crystal, space group, case, functional, remark, result, measured
KCO2, Pbam, under +4.5% shear between [010] and [001], revPBE, -, calculated smallest direct gap 2.852 eV, -
CdHgZn3Te5, Cc, -, GGA-PBE, doubtful: it includes the strain energy of another functional's geometry, energy relative to the Cm order with 33% unlike pairs 0.114 meV/atom, -
PtHfS4, P2/m, "uniaxially strained by +2% along [100], zero transverse strain", PBE+D3(BJ), -, lowest optical phonon at the zone centre (negative if imaginary) -83.84 cm⁻¹, -
Ti8Si5Ge3, P2/m, (001)-plane biaxial strain: +3%, GGA-PBEsol, -, volume 15.1 Å³/atom, -
SnTiPb2O6, Pmm2, (001)-plane biaxial strain: -0.75%, SevenNet-l3i5 (machine-learned potential), -, volume 13.9 Å³/atom, -
MnBiS3, C2/m, -, rev-vdW-DF2, -, net magnetic moment 0.00 μB/atom, -
MnNa5O5, C2/c, ferromagnetically ordered, GGA-PBEsol, -, volume 12.9 Å³/atom, -
orthorhombic perovskite NbKO3, -, (100)-plane biaxial strain: -2.25%, PBE0, -, calculated band gap 3.74 eV, -
CdGe2I6, P-3m1, "ε_biax = +3% in the (0001) plane, all other strains zero", GLLB-SC, doubtful, hole mass (harmonic mean over directions) 0.949 m_e, -
NbTaLi2O6, C2, (100)-plane biaxial strain: +2%, SCAN, -, calculated band gap 4.18 eV, -
CuCdBr4, -, 2D sheet, GGA-PBE, -, net magnetic moment 0.17 μB/atom, -
Ti3C2 MXene, P63/mmc, at 8 GPa, LDA (VWN), doubtful, density of states within about 0.2 eV of the Fermi level 0.281 states/eV per atom, -
ZrGeO4, I-4m2, -, rigid-ion Morse (force field), doubtful: it relaxed to a cell whose proportions differ from the given one's by over 8%; without LO-TO splitting, highest zone-center phonon frequency 981 cm-1, "ZrGeO4 (I41/a): highest zone-centre phonon 802 cm⁻¹ (powder, Raman spectroscopy)"
Ti2Hf3Si3, P63/mcm, -, r2SCAN+rVV10, -, calculated band gap 0.00 eV, -
In3PAsSb, Cm, -, PET-OMat-S (machine-learned potential), -, volume 30.7 Å³/atom, -
ZnMgO2, P3m1, -, GGA-PBE, without LO-TO splitting, highest zone-center phonon frequency 516 cm-1, -
TlMo6Te8, R-3, -, r²SCAN, -, calculated band gap 0.00 eV, -
SnGe, Imm2, -, GGA-PBEsol, -, density of states within about 0.2 eV of the Fermi level 0.095 states/eV per atom, -
WSSe, -, "2D sheet, +0.75% uniaxial strain along the shortest lattice vector", WC, doubtful, ionization energy 5.05 eV, -
TaAgO3, R-3c, uniaxial strain ε = +1.5% along [0001], revTPSS, -, "hole mass (harmonic mean over directions) 1.581 m_e; energy relative to the unstrained cell 1.245 meV/atom; uniaxial stress, positive in tension 2.423 GPa", -
Fe2YLaO6, P4/mmm, -, GGA-PBE, -, density of states within about 0.2 eV of the Fermi level 0.504 states/eV per atom; spin polarisation near the Fermi level -64.66 %; largest spin moment on one atom 2.570 μB, -
HfSnO4, Cmmm, +2% biaxial strain in the (001) plane, PET-OMat-S (machine-learned potential), -, volume 13.0 Å³/atom, -
Ti2Se3Te, P3m1, -, rev-vdW-DF2, -, density of states within about 0.2 eV of the Fermi level 0.509 states/eV per atom, -
cubic perovskite HfCaO3, Pm-3m, pressure: 9 GPa, GGA-PBE, -, volume 13.3 Å³/atom, -